First-principles data

[r2SCAN meta-GGA] Cu3GdO6 in #12 (remark: the magnetic order is undecided): largest atomic moment = 6.85 μB, magnetisation = 0.62 T, lead of parallel spins over the best other order = 0.0 meV per magnetic atom
[HSE06 hybrid DFT] CoBaOS in #63: computed band gap = 3.12 eV [measured: band gap 1.3 eV (single crystal, 295 K, optical conductivity from reflectance)]
[r2SCAN meta-GGA] IrFeO3 in #161: net moment = 0.00 μB per atom
[r2SCAN meta-GGA] NdTc2Si2 in I4/mmm (remark: 4f moments left out; the magnetic order is undecided): net moment = 0.25 μB per atom
[r2SCAN meta-GGA] PaAl4 in Imma: energy of formation = -0.23 eV per atom
[r2SCAN meta-GGA] LuRbO2 in #166: electronic permittivity = 3.53, lowest optical vibration at Γ = 70 cm⁻¹, highest vibration at Γ, with the longitudinal shift = 496 cm⁻¹
[r²SCAN+rVV10] MoMgBa2O6 in #166: energy of formation = -2.91 eV per atom
[HSE06 hybrid DFT] Al2Rb2Sb2O7 in #164: computed band gap = 4.59 eV
[r2SCAN meta-GGA] Ir6TiHfB in #129: density = 18.22 g/cm³, energy above competing phases = 2 meV/atom, cohesive energy = 7.50 eV/atom, states at Fermi level = 0.35 per eV per atom
[r2SCAN meta-GGA] CuRb2F4 in #64: volume = 17.1 Å³ per atom
[r2SCAN meta-GGA] Mn3B10 in #2: density = 4.74 g/cm³, energy above competing phases = 119 meV/atom, cohesive energy = 5.65 eV/atom, states at Fermi level = 0.18 per eV per atom
[r2SCAN meta-GGA] Cr2MnLiO6 in #146: net moment = 0.00 μB per atom
[r2SCAN meta-GGA] FeSrO3 in #160: volume = 11.8 Å³ per atom
[r2SCAN meta-GGA] LiMn5Au3 in C2: net moment = 0.00 μB per atom
[r²SCAN+U fit to orders, Monte Carlo] PdMnTl2F6 in #123: Néel temperature by the fit to orders = 508 K
[r²SCAN+D4] Si2IBr4 in P-1: net moment = 0.00 μB per atom
[r2SCAN meta-GGA] CrSb in P4/nmm: volume = 21.1 Å³ per atom [measured: CrSb (P63/mmc): volume 19.88 Å³/atom (diffraction)]
[r²SCAN+rVV10] TlNi6Mn3 in #139: largest atomic moment = 3.49 μB, magnetisation = 0.00 T, size of the spin polarisation at Fermi level = 0.0 %, lead of parallel spins over the best other order = -114 meV per magnetic atom
[r2SCAN meta-GGA] CaBN in #63: energy of formation = -1.03 eV per atom
[HSE06 hybrid DFT] Ge5As2Te in #12: computed band gap = 0.19 eV
[HSE06 hybrid DFT] ordered NbI2.5Br1.5 in #1: computed band gap = 1.37 eV
[r2SCAN meta-GGA] RhPdMn2Te2 in #115: net moment = 1.51 μB per atom
[r2SCAN meta-GGA] PdMoNa2As2 in #49: energy of formation = -0.51 eV per atom
[r²SCAN+rVV10] Hg6Cs2S7 in #102: volume = 27.3 Å³ per atom [measured: volume 27.62 Å³/atom (215 K, diffraction)]